formula & space group & case & method & remark & volume [Å^3/atom] & experiment \\
\hline
Cd₃BiI₃ & Pm, #6 & - & r2SCAN & - & 43.2 & - \\
Mg2SnGeAs4 & I-4 & - & LDA & - & 25.4 & - \\
YMnAl₂ & Cmcm, #63 & - & PET-OMat-S (machine-learned potential) & - & 18.9 & - \\
NiAs-type MgSe & P63/mmc & +0.75% biaxial strain in the (0001) plane & HSE06 & - & 20.6 & - \\
LaO₂ & C2/m, #12 & - & PET-OMat-S (machine-learned potential) & - & 15.7 & - \\
TaNbPd & P4/nmm & - & HISS & - & 16.8 & - \\
Co₂Ir₂Sb₄TeSe₃ & P1, #1 & - & PBEsol & - & 19.1 & - \\
Rb5InC2O6F2 & Pm & - & r2SCAN & - & 18.8 & - \\
Nb₄Au₃ & P6/mmm, #191 & - & HSE06 & - & 17.7 & - \\
CaHg₂Zn₂S₅ & R3m, #160 & - & PET-MAD-S 1.6 (machine-learned potential) & - & 24.2 & - \\
ordered AlSb₀.₅As₀.₅ & P-4m2, #115 & 3/3 superlattice & r2SCAN & - & 26.0 & - \\
strontium stannate (SrSnO₃) & Cmcm, #63 & - & r2SCAN+rVV10 & - & 13.1 & SrSnO3 (Pnma): volume 13.07 Å³/atom (diffraction) \\
cobalt monosilicide (CoSi) & Pnma, #62 & - & GFN1-xTB (tight binding) & doubtful: it relaxed to a cell whose proportions differ from the given one's by over 8% & 12.6 & - \\
KBiSSe & R3m & - & r2SCAN & - & 28.9 & - \\
TaAlC₂ & P4/mmm, #123 & - & HSE06 & - & 10.4 & - \\
copper aluminum disulfide (CuAlS₂) & P-4m2, #115 & - & MS-B86bl & - & 18.6 & CuAlS2 (I-42d): volume 18.57 Å³/atom (diffraction) \\